Computed values

BLYP run on SrMoF₆ (space group P312, trigonal), -0.8% biaxial strain parallel to (11-20) finished: net magnetic moment = 0.2 μB per atom
DFT-LDA run on Ta₂NbSi₆ (space group C222, orthorhombic) finished: volume = 14 Å³ per atom
HISS run on MgRhZn (space group Pm, monoclinic) finished: calculated band gap = 0.0 eV
WC run on AuInSn₂ (space group P4/mmm, tetragonal) (remark: doubtful) finished: density of states within about 0.2 eV of the Fermi level = 0.447 states/eV per atom, mean Fermi velocity = 8.110 10⁵ m/s
GGA-PBEsol run on Na2BaSrAs2 (space group P-4m2) finished: bulk modulus = 30 GPa
DD-RSH-CAM run on Mg₃Cd₃Se₅Te (space group P3m1, trigonal), -1.6% strain applied along the [0001] axis finished: calculated smallest direct gap = 1.967 eV
GGA-PBEsol run on Na₂CuAs (space group Cmcm, orthorhombic), -1% strain applied along the [001] axis finished: energy relative to the unstrained cell = 0.337 meV/atom, uniaxial stress, positive in tension = -0.529 GPa
GGA-PBEsol run on Fe3CoSn8 (space group P422) (remark: doubtful) finished: volume = 18 Å³ per atom
r²SCAN run on AgAlSe₂ (space group P-4m2, tetragonal), +1.5% biaxial strain parallel to (001) finished: lattice constant a = 3.997 Å, lattice constant c = 6.214 Å, density = 4.896 g/cm³, mean distance to the nearest neighbour = 2.479 Å, shortest distance from Al to its first shell of neighbours = 2.423 Å, longest distance from Al to its first shell of neighbours = 2.423 Å [lab value: unstrained AgAlSe2 (chalcopyrite, I-42d): density = 5.07 g/cm³ (X-ray)]
mBEEF run on MgScIrCu (space group F-43m) finished: formation energy = -0.5 eV per atom
GGA-PBEsol run on Ti3Rh2Pt (space group P4/mmm), on the lattice of Sc3Rh2Pt finished: density of states within about 0.2 eV of the Fermi level = 1.590 states/eV per atom, Drude plasma energy (mean over directions) = 5.147 eV, Drude plasma energy (in the basal plane) = 5.368 eV, Drude plasma energy (along c) = 4.673 eV, resistivity times mean free path, ρλ (mean over directions) = 6.301 10⁻¹⁶ Ω m², resistivity times mean free path, ρλ (in the basal plane) = 5.790 10⁻¹⁶ Ω m²
r2SCAN+SOC run on CaRh₂Ge₂ (space group I4/mmm, tetragonal) finished: volume = 18 Å³ per atom
AM05 run on LiRuF₆ (space group R-3, rhombohedral) finished: calculated band gap = 0.9 eV
MACE-MPA-0 (machine-learned potential) run on Ca₃InAsO₃ (space group P6₃/mmc, hexagonal) finished: lowest optical phonon at the zone centre (negative if imaginary) = -210.1 cm⁻¹
vdW-DF3-opt1 run on HfIrPtAu (space group Pmmm, orthorhombic) (remark: without LO-TO splitting) finished: highest zone-center phonon frequency = 171 cm⁻¹
GGA-PBEsol run on Pd₂AgGa (space group P4/mmm, tetragonal) finished: resistivity times mean free path, ρλ (mean over directions) = 10.95 10⁻¹⁶ Ω m², resistivity times mean free path, ρλ (in the basal plane) = 12.13 10⁻¹⁶ Ω m², resistivity times mean free path, ρλ (along c) = 9.172 10⁻¹⁶ Ω m², Poisson's ratio (Hill average) = 0.353, longitudinal speed of sound in a polycrystal = 4.561 km/s, transverse speed of sound in a polycrystal = 2.174 km/s
r²SCAN run on Sc3Y2GaN6 (space group P3m1) finished: formation energy = -1.6 eV per atom
r²SCAN run on D022 VPt₃ finished: lattice constant a = 3.861 Å, lattice constant c = 7.904 Å, density = 17.93 g/cm³, mean distance to the nearest neighbour = 2.730 Å, shortest distance from Pt to its first shell of neighbours = 2.730 Å, longest distance from Pt to its first shell of neighbours = 2.762 Å [lab value: a = 3.86 Å (TiAl3 type (DO22))]
rSCAN run on TiGe₂ (space group I4/mmm, tetragonal) finished: volume = 16 Å³ per atom [lab value: TiGe2 (Fddd): volume = 15.97 Å³/atom (diffraction)]
r²SCAN run on Al₂S₃ (space group Imm2, orthorhombic) finished: volume = 22 Å³ per atom
r2SCAN+SOC run on AgInSnTe₄ (space group I-4, tetragonal) finished: volume = 35 Å³ per atom
HSE run on Mg₂ZnY₂Mn (space group I4mm, tetragonal) finished: volume = 23 Å³ per atom
HSE run on Y₃GaSe₂ (space group Immm, orthorhombic), -1% biaxial strain parallel to (001) finished: density of states within about 0.2 eV of the Fermi level = 0.159 states/eV per atom, energy relative to the unstrained cell = 2.203 meV/atom, mean in-plane stress, positive in tension = -1.434 GPa
r2SCAN+SOC run on NbRu₂Ge (space group Fm-3m, cubic) finished: calculated band gap = 0.0 eV
SevenNet-l3i5 (machine-learned potential) run on NiPtAs₄ (space group P2₁/c, monoclinic) finished: formation energy = -0.4 eV per atom
HSE run on In₅P₂AsN₂ (space group R3m, rhombohedral) finished: calculated band gap = 0.0 eV
HSE run on SiSeH₂ (space group Cm, monoclinic), lattice fixed to that of SiSH₂ finished: calculated smallest direct gap = 3.145 eV
r²SCAN run on NbPt₂Se₃Te₃ (space group P3m1, trigonal) (remark: doubtful: it includes the strain energy of another functional's geometry) finished: formation energy = -0.4 eV per atom
GGA-PBEsol run on Y₂ZrIr₃ (space group P-3m1, trigonal) (remark: without LO-TO splitting) finished: highest zone-center phonon frequency = 200 cm⁻¹
r²SCAN run on TiCo2Si (space group Fm-3m) (remark: without LO-TO splitting) finished: highest zone-center phonon frequency = 328 cm⁻¹
HSE06+D3(BJ) run on AcF₂I (space group P-3m1, trigonal) finished: calculated band gap = 5.3 eV
HSE run on Ag₄Cd₂InGa (space group Cmmm, orthorhombic) finished: bulk modulus = 70 GPa